Within DFT-HSE06, rhombohedral ordered Cd0.25Hg0.25Zn0.5Te (R3m) is found to have a calculated minimum direct energy gap of 1.068 eV.
PNO (I212121) (+2% biaxial strain in the (010) plane) was studied in WC, where its calculated minimum direct energy gap equals 5.439 eV.
Cs3H2F (P-3m1) was studied in r²SCAN+D3(BJ)+SOC, where its calculated minimum direct energy gap equals 3.317 eV.
Within r²SCAN+D3(BJ), rhombohedral boron monosulfide is found to have a calculated minimum direct energy gap of 3.396 eV.
orthorhombic ordered Ga0.8Al0.2P0.8Sb0.2 (Imm2) (-1% biaxial strain in the (001) plane) was studied in B1WC, where its calculated minimum direct energy gap equals 1.516 eV.
ScInN2 (R-3m) (at 10 GPa) was studied in DSH, where its calculated minimum direct energy gap equals 4.069 eV.
Within DD-r²SCANH, Al2AsSb (I-42d) is found to have a calculated minimum direct energy gap of 1.945 eV.
Within DFT-PBEsol, trigonal lead metavanadate (PbV2O6) (P-31m) is found to have a calculated minimum direct energy gap of 0.534 eV. As measured, PbV2O6 (Pnma) has a band gap of 2.6 eV.
zinc-blende ZnTe was studied in RS-DDH, where its calculated minimum direct energy gap equals 2.131 eV. As measured, it has a band gap of 2.26 eV (cubic, 300 K).
Within AM05, orthorhombic ordered Sn0.1Si0.9 (Imm2) is found to have a calculated minimum direct energy gap of 0.256 eV.
Within SCAN, tetragonal ordered CdSe0.5Te0.5 (P-4m2) (-2.25% uniaxial strain along [001]) is found to have a calculated minimum direct energy gap of 0.792 eV.
Within TASK, monoclinic CuAlGaS3Br (Cm) (+3% shear strain between [001] and [010]) is found to have a calculated minimum direct energy gap of 2.013 eV.